How well do first-principles methods describe MgSO4 (Pnma)?

### Highest zone-center phonon (calculated without LO-TO splitting)
| source | value | notes |
|---|---|---|
| r2SCAN meta-GGA | 1259 cm⁻¹ | calculated |
| measured | 1256 cm⁻¹ | powder, Raman spectroscopy |

### Volume
| source | value | notes |
|---|---|---|
| MACE-MPA-0 (machine-learned potential) | 11.72 Å³/atom | calculated |
| PBE0 | 11.5 Å³/atom | calculated |
| DFT (PBEsol) | 11.37 Å³/atom | calculated |
| r2SCAN meta-GGA | 11.36 Å³/atom | calculated |
| HSE06 hybrid DFT | 11.52 Å³/atom | calculated |
| r2SCAN+rVV10 | 11.19 Å³/atom | calculated |
| measured | 11.35 Å³/atom | 293 K, diffraction |
| measured | 11.39 Å³/atom | 300 K, diffraction |
| measured | 11.30 Å³/atom | 4 K, diffraction |
| measured | 11.35 Å³/atom | diffraction |

### Formation energy
| source | value | notes |
|---|---|---|
| r2SCAN+rVV10 | -2.167 eV/atom | calculated |
| MACE-MPA-0 (machine-learned potential) | -2.126 eV/atom | calculated |
| HSE06 hybrid DFT | -2.029 eV/atom | calculated |
| PBE0 | -2.035 eV/atom | calculated |
| r2SCAN meta-GGA | -2.117 eV/atom | calculated |
| the RPA on formation and cohesion (on r2SCAN's orbitals) | -2.12 eV/atom | calculated |
| DFT (PBEsol) | -2.076 eV/atom | calculated |
| measured | -1290 kJ/mol, or -2.22 eV/atom | formation enthalpy, powder, 298.15 K, HCl solution calorimetry by Ko and Daut |
| measured | -1285 kJ/mol, or -2.219 eV/atom | formation enthalpy, powder, 298.15 K, HCl solution calorimetry |